[PBEsol] CuMo8 (I4/mmm): cell volume per atom = 15.0 Å3/atom
[PBEsol] Fe2CoPt2Ni3 (Pmmm), at 4 GPa: cell volume per atom = 11.7 Å3/atom
[r2SCAN] GaIn2Zr3 (P4/mmm), uniaxially strained by -2.25% along [100]: cell volume per atom = 20.6 Å3/atom
[PBEsol] Cu2CrGeSe4 (I-42m), -1.5% biaxial strain in the (001) plane: cell volume per atom = 21.5 Å3/atom
[TM] YRh2B2C (I4/mmm), at 20 GPa: cell volume per atom = 11.2 Å3/atom
[r2SCAN] Rb2Cs2TeSe (C2/c), Imm2-type ordering: cell volume per atom = 51.2 Å3/atom
[r2SCAN] Cu11Ir (P-62m): cell volume per atom = 11.8 Å3/atom
[MEAM (force field)] CoV3 (Pm-3n), uniaxially strained by -3% along [001]: cell volume per atom = 12.8 Å3/atom
[PBEsol] Al4Ga4AsPSb6 (Cm): cell volume per atom = 27.1 Å3/atom
[HSE06] MnLiKO2 (C2/m), spins antiparallel between neighbouring (010) planes: cell volume per atom = 13.6 Å3/atom
[rMS-RPBEl] Ti2Ta (Fd-3m): cell volume per atom = 17.4 Å3/atom
[HSE06] Ga5Co2Sr (Immm): cell volume per atom = 17.4 Å3/atom
[PBEsol] SnAu4GeSb2 (Imma), 46% unlike-species pairs, Imma ordering: cell volume per atom = 21.6 Å3/atom
[PET-MAD-S 1.6 (machine-learned potential)] Mg2Ge2NSb3 (C2): cell volume per atom = 24.6 Å3/atom
[GAM] Nb3CrC2N2 (P3m1): cell volume per atom = 10.4 Å3/atom
[r2SCAN] TaRhCu4 (F-43m): cell volume per atom = 12.6 Å3/atom
[N12] V2U (Fd-3m): cell volume per atom = 15.8 Å3/atom
[OFR2] Pt8Sc2P (P4/mmm): cell volume per atom = 15.5 Å3/atom
[rVV10] C7H4Br2O (P21/m): cell volume per atom = 12.6 Å3/atom [experiment: volume 12.96 Å³/atom (123 K, diffraction)]
[r2SCAN] Sr2CuO2Cl2 (strontium copper oxychloride) (I4/mmm), uniaxially strained by +2% along [110]: cell volume per atom = 17.9 Å3/atom [experiment: unstrained Sr2CuO2Cl2 (I4/mmm): volume 17.63 Å³/atom (diffraction)]
[HSE06] LaCoAs (I41md): cell volume per atom = 20.1 Å3/atom
[r2SCAN] ZnCd2PbSe4 (P1), 54% unlike-species pairs, Cm ordering: cell volume per atom = 27.8 Å3/atom
[r2SCAN] ZnFe6Si (R-3m): cell volume per atom = 11.7 Å3/atom
[vdW-DF-C09] ordered Zr0.5Hf0.5Se2 (P2/m): cell volume per atom = 24.5 Å3/atom
[r2SCAN+rVV10] Hf2S2SeTe (Pm), 40% unlike-species pairs, Pm ordering: cell volume per atom = 25.3 Å3/atom
[PET-OMat-S (machine-learned potential)] PtCo7 (Fm-3m): cell volume per atom = 11.6 Å3/atom
[r2SCAN] ZnNiAs (Pmn21): cell volume per atom = 14.6 Å3/atom
[MACE-MPA-0 (machine-learned potential)] In4AuNi3Sr4 (Pm): cell volume per atom = 24.8 Å3/atom
[PET-MAD-S 1.6 (machine-learned potential)] Ru2MoZr3Si3 (Amm2), uniaxially strained by -0.5% along [001]: cell volume per atom = 16.1 Å3/atom
[vdW-DF3-opt2] CsScS2 (P63/mmc), at 1 GPa: cell volume per atom = 24.7 Å3/atom
[r2SCAN] LiVPO5 (C2/m): cell volume per atom = 13.1 Å3/atom
[PBEsol] Zn3Zr2Hf (P4/mmm): cell volume per atom = 17.6 Å3/atom